Calculated properties

When wurtzite BeS (P63mc) (+2% biaxial strain in the (0001) plane) is calculated with PBEsol, the volume is 14.6 Å3/atom.
We ran LDA on 4H-SnS2 (P63mc) (-1% biaxial strain in the (0001) plane) and found that its volume is 21.7 Å3/atom.
We ran Stillinger-Weber (force field) on ordered HgS₀.₇₅Te₀.₂₅ (P4̄m2, tetragonal) and found that its volume is 27.0 Å3/atom.
When CaLaPdCu (F4̄3m, cubic) is calculated with r2SCAN-L, the volume is 23.4 Å3/atom.
We ran MACE-MPA-0 (machine-learned potential) on InB₄NAs₄ (R3m, rhombohedral) (-1.2% equibiaxial strain in (101̄0)) and found that its volume is 14.2 Å3/atom.
When LaNiBi (F-43m) is calculated with HSE06, the volume is 24.9 Å3/atom.
We ran HSEsol on RhNiCuAl₃ (Amm2, orthorhombic) and found that its volume is 12.8 Å3/atom.
When Cs₂KRbAg₂P₂ (Pm, monoclinic) is calculated with AM05, the volume is 32.2 Å3/atom.
In the lab, AlAsO4 (P3121) shows a volume of 13.61 Å³/atom (173 K, diffraction). We ran PBEsol on aluminum arsenate (I4₁/amd, tetragonal) and found that its volume is 9.9 Å3/atom.
When Mg₄ZnS₃Se₂ (R3m, rhombohedral) is calculated with vdW-DF-cx, the volume is 24.1 Å3/atom.
When SrMgYWO6 (Cm) is calculated with PBEsol, the volume is 12.7 Å3/atom.
When TiNb₂WN₄ (P3m1, trigonal) is calculated with PET-OMAD-S (machine-learned potential), the volume is 10.2 Å3/atom.
We ran PBEsol on cubic perovskite strontium ferrate(IV) (Pm3̄m, cubic) (-1.5% equibiaxial strain in (110)) and found that its volume is 10.6 Å3/atom.
We ran HSE06 on YCuZn₄ (R3m, rhombohedral) and found that its volume is 16.9 Å3/atom.
When RbNa₂P (Pmmn, orthorhombic) is calculated with PBEsol, the volume is 29.3 Å3/atom.
In experiments on unstrained ZnGeP2 (I-42d), the volume is 20.05 Å³/atom (diffraction). We ran r2SCAN on chalcopyrite ZnGeP2 (I-42d) (+0.5% biaxial strain in the (110) plane) and found that its volume is 20.0 Å3/atom.
When Ti₂InC MAX phase (-2.25% [0001] uniaxial strain) is calculated with r2SCAN-L, the volume is 14.8 Å3/atom.
When CaLaS₂ (R3̄m, rhombohedral) is calculated with PET-OMat-S (machine-learned potential), the volume is 24.3 Å3/atom.
When Ag2NaIrH6 (Fm-3m) is calculated with PBEsol, the volume is 9.6 Å3/atom.
When NaPtPS₄ (I4/mcm, tetragonal) is calculated with PBEsol, the volume is 23.1 Å3/atom.
When AlGaP2 (P-4m2) (2 + 2 superlattice) is calculated with GFN1-xTB (tight binding), the volume is 21.9 Å3/atom.
We ran LDA on Cu₂InAlSe₄ (I4̄, tetragonal) (+0.75% equibiaxial strain in (001)) and found that its volume is 22.1 Å3/atom.
We ran PBEsol on SrCuGa₂Sn (Imm2, orthorhombic) and found that its volume is 21.0 Å3/atom.
We ran r2SCAN+D3(BJ) on TaNb₃C₂Se₄ (Cm, monoclinic) and found that its volume is 17.3 Å3/atom.
When Li7TaO6 (R3) (-1.2% biaxial strain in the (0001) plane) is calculated with r2SCAN, the volume is 9.0 Å3/atom.
When SrZnHgAl₂ (Cmcm, orthorhombic) is calculated with PBEsol, the volume is 21.4 Å3/atom.
When ScAlSi (I4/mmm, tetragonal) is calculated with SG4, the volume is 16.9 Å3/atom.
When ScZrZn₂ (Fm3̄m, cubic) is calculated with vdW-DF-cx, the volume is 17.9 Å3/atom.
When TiTa₂VC₃ (R3m, rhombohedral) is calculated with SevenNet-0 (machine-learned potential), the volume is 11.8 Å3/atom.
We ran PBEsol on HfSnO₄ (C2/c, monoclinic) (-0.75% equibiaxial strain in (100)) and found that its volume is 11.2 Å3/atom.
When AuAsSe4 (P-1) is calculated with rVV10, the volume is 29.2 Å3/atom.
We ran MS2 on SrMg₂H₆ (P4/mmm, tetragonal) (at p = 16 GPa) and found that its volume is 10.0 Å3/atom.